Simulation summary

formula	symmetry	case	experiment	functional	remark	result
BiAl10InBa10	Pmm2	biaxially strained by +2.4% in the (001) plane	-	r²SCAN+SOC	-	density of states within about 0.4 eV of the Fermi level 0.456 states/eV per atom
ordered Ta0.5Nb0.5P	P-6	-	-	DFT (PBE)	-	density of states within about 0.4 eV of the Fermi level 0.394 states/eV per atom
ordered Sn0.25Si0.25Ge0.5	P31m	+3% biaxial strain parallel to (0001), zero out-of-plane strain	-	DFT (PBEsol)	-	density of states within about 0.4 eV of the Fermi level 0.109 states/eV per atom; energy relative to the unstrained cell 19.79 meV/atom; mean in-plane stress, positive in tension 4.138 GPa
NiAuIn2	C2/m	-	-	DFT (r2SCAN)	-	density of states within about 0.4 eV of the Fermi level 0.395 states/eV per atom
Fe2MnSi	R-3m	biaxially strained by -2% in the (11-20) plane	-	DFT (PBE)	doubtful	density of states within about 0.4 eV of the Fermi level 0.731 states/eV per atom; largest spin moment on one atom 2.497 μB; energy relative to the unstrained cell 13.69 meV/atom; mean in-plane stress, positive in tension -10.37 GPa
Ru2Cu3NaS6	C2/m	-	-	WC	-	density of states within about 0.4 eV of the Fermi level 0.526 states/eV per atom
Ce2SnS5	Pbam	-0.5% biaxial strain in the (100) plane	-	DFT-LDA	doubtful	density of states within about 0.4 eV of the Fermi level 1.202 states/eV per atom; spin polarisation near the Fermi level 62.57 %
VTiSi2	Pmm2	biaxially strained by +2.4% in the (010) plane	-	DFT (PBEsol)	-	density of states within about 0.4 eV of the Fermi level 0.718 states/eV per atom
ordered Ta0.75Nb0.25N	Pmm2	-	-	SCAN	-	density of states within about 0.4 eV of the Fermi level 0.153 states/eV per atom
Cu3Sr2O4Br2	I4/mmm	+1% strain along the [001] axis, no transverse cell relaxation	-	DFT (PBEsol)	-	density of states within about 0.4 eV of the Fermi level 0.250 states/eV per atom; spin polarisation near the Fermi level 10.15 %; largest spin moment on one atom 0.453 μB; energy relative to the unstrained cell 0.124 meV/atom; uniaxial stress, positive in tension 0.432 GPa
TaZr2HfS8	P2/m	lattice fixed to that of HfZr2TaSe8	-	PBE+D3(BJ)	-	density of states within about 0.4 eV of the Fermi level 0.276 states/eV per atom
ZnCuO2	F-43m	-	-	DFT (PBE)	-	density of states within about 0.4 eV of the Fermi level 0.692 states/eV per atom; energy relative to the P-4m2 order -17.12 meV/atom
monoclinic Cr3Te4	-	ferromagnetically ordered	Cr3Te4 (monoclinic, C2/m): ordered moment 2.68 μB (single crystal, for Cr, 3 K, field-dependent magnetization M(H))	optB88-vdW	-	density of states within about 0.4 eV of the Fermi level 0.473 states/eV per atom; spin polarisation near the Fermi level 33.17 %; largest spin moment on one atom 3.244 μB
Hf5CuSn3	P63/mcm	-	-	DFT (PBE)	-	density of states within about 0.4 eV of the Fermi level 0.696 states/eV per atom
Al9NiTaTi	Fmm2	-	-	revTPSS	-	density of states within about 0.4 eV of the Fermi level 0.482 states/eV per atom
Ga4C	R-3m	-0.5% biaxial strain in the (0001) plane	-	DFT (PBEsol)	-	density of states within about 0.4 eV of the Fermi level 0.245 states/eV per atom
ScTa3Fe8	P3m1	spins ferromagnetic	-	DFT (r2SCAN)	-	density of states within about 0.4 eV of the Fermi level 0.738 states/eV per atom; spin polarisation near the Fermi level 14.85 %; largest spin moment on one atom 2.409 μB
Mn2Ca2N	P4/mmm	+1% biaxial strain parallel to (001), zero out-of-plane strain	-	r²SCAN+rVV10	-	density of states within about 0.4 eV of the Fermi level 0.646 states/eV per atom
tetragonal Ta5Si3	-	biaxially strained by -0.5% in the (110) plane	-	DFT (r2SCAN)	-	density of states within about 0.4 eV of the Fermi level 0.338 states/eV per atom; energy relative to the unstrained cell 1.123 meV/atom; mean in-plane stress, positive in tension -2.266 GPa
AgNaO	P-43m	-	-	DFT (PBEsol)	-	density of states within about 0.4 eV of the Fermi level 0.134 states/eV per atom; energy relative to the F-43m order -23.79 meV/atom
TaTi2ZrSi8	C222	-	-	DFT (PBE)	-	density of states within about 0.4 eV of the Fermi level 0.290 states/eV per atom
Zn9Co2K	P6/mmm	under an applied pressure of 6 GPa	-	AM05	-	density of states within about 0.4 eV of the Fermi level 0.680 states/eV per atom
In4AuCo7	P2/m	-	-	r²SCAN+rVV10	-	density of states within about 0.4 eV of the Fermi level 0.801 states/eV per atom; spin polarisation near the Fermi level -58.42 %; largest spin moment on one atom 2.243 μB
C14 Ru2Sc	-	biaxially strained by +2.25% in the (10-10) plane	-	DFT (r2SCAN)	-	density of states within about 0.4 eV of the Fermi level 0.934 states/eV per atom; energy relative to the unstrained cell 10.71 meV/atom; mean in-plane stress, positive in tension 4.887 GPa